With PBEsol, we obtain for VTaNb<sub>4</sub>C<sub>2</sub>N<sub>4</sub> (No. 8) (uniaxially strained by +2% along [100]) a V/N of 10.6 Å³/atom.
Calculations on zinc-blende cadmium sulphide with SevenNet-l3i5 (machine-learned potential) yield a V/N of 26.2 Å³/atom. When CdS (F-43m) is measured, the volume is 24.81 Å³/atom (diffraction).
Calculations on ordered In<sub>0.5</sub>GaAl<sub>0.5</sub>O<sub>3</sub> (No. 146) (uniaxially strained by -1.5% along [1-100]) with MACE-MPA-0 (machine-learned potential) yield a V/N of 10.3 Å³/atom.
Calculations on Sc2YN3 (P-3m1) with PBEsol yield a V/N of 12.2 Å³/atom.
Calculations on CdPb<sub>3</sub>Se<sub>4</sub> (No. 12) ((100) in-plane biaxial strain of +3%) with r2SCAN yield a V/N of 28.6 Å³/atom.
Calculations on Mg5ZnO6 (C2/m) (-1.2% uniaxial strain along [100]) with PBEsol yield a V/N of 9.3 Å³/atom.
With PET-MAD-S 1.6 (machine-learned potential), we obtain for GeSi<sub>2</sub> (No. 74) a V/N of 21.0 Å³/atom.
With SevenNet-0 (machine-learned potential), we obtain for Si<sub>2</sub>CGe (No. 6) (P = 4.5 GPa) (remark: doubtful: it relaxed to a cell whose proportions differ from the given one's by over 8%) a V/N of 14.8 Å³/atom.
Calculations on Ni<sub>6</sub>CoIrSi<sub>8</sub> (No. 6) with PBEsol yield a V/N of 12.1 Å³/atom.
Calculations on hexagonal WO3 (P6/mmm) with PBE yield a V/N of 15.3 Å³/atom. When it is measured, the volume is 14.99 Å³/atom (diffraction).
With LDA, we obtain for potassium fluoride (KF) (No. 225) a V/N of 17.1 Å³/atom. In experiments on it, the volume is 19.11 Å³/atom (diffraction).
With PBEsol, we obtain for Mg2ZnO3 (P-3m1) (-2.4% biaxial strain in the (0001) plane) a V/N of 9.1 Å³/atom.